Calculated properties

Ba2SrCl6 (P-6) by DD-r²SCANH with spin-orbit coupling → computed band gap 7.50 eV
SrRu2B2 (Fddd) by PBE → computed band gap 0.00 eV
Lu2H2TeSe (Pmc21) by HSE06 → computed band gap 2.11 eV
LiBO2 (C2/c) by HSE06 → computed band gap 8.02 eV [observed: LiBO2 (P21/c): optical gap = 7.56 eV (vacuum-UV transmission cutoff)]